Calculated properties

Crystal; Symmetry; System; Theory; Remark; Electron affinity [eV]; experiment
HfSnO4; P21/c; (001) surface, 10.7 Å film; DFT-r2SCAN; -; 3.94; -
lithium gallium oxide LiGaO2; I4_1/amd; (001) facet, 4.3 Å film; DFT-HSE06; -; 4.29; -
GaAl2P3; I-4m2; (100) surface, 3.9 Å film; DFT (LDA); -; 3.82; -
PtS2; P-3m1; sheet, 5 layers; rev-vdW-DF2; -; 5.01; -
BN; P-6m2; two-dimensional (2D) nanosheet, 4 layers; DFT (LDA); doubtful; 1.99; BN (cubic, F-43m): electron affinity -0.3 eV
WMoS2Se2; Cm; two-dimensional (2D) nanosheet, 2 layers; DFT-PBEsol; doubtful; 4.02; -
gallium aluminum arsenide Ga2AlAs3; Imm2; (010) facet, 12.1 Å film; HSE06@PBE; -; 3.92; -
Ga2AlAsSb2; P3m1; (11-20) facet, 6.4 Å film; DFT-PBEsol; -; 4.83; -
alumotantite (AlTaO4); -; (010) facet, 16.9 Å film; DFT-PBE; -; 3.71; -
KHS; P2_1/m; (110) facet, 9.5 Å film; DFT-PBEsol; -; 1.41; -
zinc-blende Si0.5Ge0.5; -; (110) facet, 7.8 Å film, hydrogen-capped; DFT-r2SCAN; -; 3.26; -
sodium mercury oxide Na2HgO2; I4/mmm; (110) facet, 4.9 Å film; HSE06@PBE; -; 2.58; -
In5P2As2Sb; I-4m2; (100) facet, 8.6 Å film; DFT (LDA); -; 4.25; -
cadmium mercury telluride CdHg2Te3; -; slab cut parallel to the (010) plane, about 14 Å thick ({110} on the underlying cubic axes), with S for the outermost Te; DFT-r2SCAN; -; 5.02; -
tin sulfide SnS2; Fd-3m; (001) facet, 13.2 Å film; DFT-PBE; -; 5.16; SnS2 (2H polytype, hexagonal layered, P-3m1): electron affinity 4.16 eV (single crystal, (001) face, 300 K, IPES and XPS secondary electron cut-off)
zinc-blende GaN; F-43m; (110) surface, 7.9 Å film; HSE06@PBE; -; 3.89; GaN (P63mc): electron affinity 4.1 eV
ordered ZrS0.5Se1.5; Cm; two-dimensional (2D) nanosheet, 1 layer; PBE0@PBE; -; 4.43; -
Ca2SbCl; P3m1; (11-20) facet, 11.4 Å film; HSE06@PBE; -; 2.42; -
CdZn4SSe4; Imm2; (100) surface, 4.1 Å film; DFT-PBE; -; 3.55; -
LiBiSeTe; Pmn2_1; (100) facet, 4.5 Å film; SCAN; -; 3.66; -
B2NP; P3m1; (11-20) facet, 8.7 Å film; DFT-PBE; -; 3.88; -
ordered In0.5Ga0.5N; Pmc2_1; (010) facet, 17.5 Å film; DFT-PBE; -; 4.34; -
hafnium oxide HfO2; -; slab cut parallel to the (001) plane, about 8 Å thick, with Se for the outermost O; DFT-PBE; -; 4.72; -
Hf2ZrSe3S2Te; -; two-dimensional (2D) nanosheet; DFT (LDA); -; 5.29; -
As2Se3; -; two-dimensional (2D) nanosheet; HSEsol; -; 3.58; -
Sb4SeTe5; C2/m; (010) surface, 4.2 Å film; DFT-PBEsol; -; 3.71; -
ZrNF; F-43m; (110) facet, 5.5 Å film; AM05; -; 2.16; -
PdSeS; Pca2_1; (100) facet, 11.7 Å film; WC; -; 4.59; -
low cristobalite (SiO2); -; (001) facet, 8.8 Å film; HSE06@PBE; -; 3.88; SiO2 (amorphous): electron affinity 0.9 eV (298 K)
hexagonal Gd2O3; -; (0001) facet, 17.3 Å film; DFT-r2SCAN; -; 1.76; Gd2O3 (Ia-3): electron affinity 2.5 eV
alpha-cristobalite-like CO2; -; (001) facet, 7.1 Å film; BLYP; -; 3.65; -
MoSeTe; P-3m1; two-dimensional (2D) nanosheet, 1 layer; HSE06@PBE; doubtful; 3.06; -